DFT results

Li2GaAlO4 (space group Pc), +1% biaxial strain in the (001) plane by MACE-MPA-0+D3(BJ) (machine-learned potential) → V/N 10.7 Å^3/atom
Hf3InN4 (space group Pm-3m) by PET-OMAD-S (machine-learned potential) → V/N 11.8 Å^3/atom
GeHf2N4 (space group P21/m) by PET-MAD-S 1.6 (machine-learned potential) → V/N 14.7 Å^3/atom
CdI2-type PtSe2 by r2SCAN+rVV10 (remark: doubtful: it relaxed to a cell whose proportions differ from the given one's by over 8%) → V/N 21.3 Å^3/atom [experiment: volume 20.18 Å³/atom (diffraction)]
W2CoCu (space group P4/mmm) by r²SCAN → V/N 13.4 Å^3/atom
CrTaC2 (space group R-3m), ferromagnetic (0001) planes stacked antiferromagnetically by GGA-PBE → V/N 10.1 Å^3/atom
Pb3Ge7C2 (space group Cm) by GGA-PBE → V/N 23.7 Å^3/atom
4H-Ge (space group P63/mmc), under biaxial strain of +3% in the (0001) plane by BLYP → V/N 27.1 Å^3/atom [experiment: unstrained Ge (Fd-3m): volume 22.64 Å³/atom (298 K, diffraction)]
MnFeNi6 (space group P4/mmm) by MACE-MPA-0 (machine-learned potential) → V/N 11.3 Å^3/atom
rutile MoO2 (space group P42/mnm), +3.6% [001] uniaxial strain by GGA-PBE → V/N 11.7 Å^3/atom [experiment: unstrained MoO2 (P42/mnm): volume 11.02 Å³/atom (diffraction)]
Cu4Zn4AsP3 (space group P-43m), under biaxial strain of -1.5% in the (001) plane by GGA-PBE → V/N 15.7 Å^3/atom
NaTi2CAs (space group P4mm), -1.2% [100] uniaxial strain by MACE-MPA-0 (machine-learned potential) → V/N 19.8 Å^3/atom
InSn5 (space group F222) by GGA-PBE → V/N 28.3 Å^3/atom
Cd2STe (space group P3m1) by GGA-PBEsol → V/N 29.3 Å^3/atom
ZrCl4 (space group P2/c) by PET-OMAD-S+D3(BJ) (machine-learned potential) → V/N 25.6 Å^3/atom [experiment: volume 27.82 Å³/atom (diffraction)]
Cs2SrV4O12 (space group P4/mmm) by GGA-PBEsol → V/N 18.3 Å^3/atom [experiment: volume 18.40 Å³/atom (diffraction)]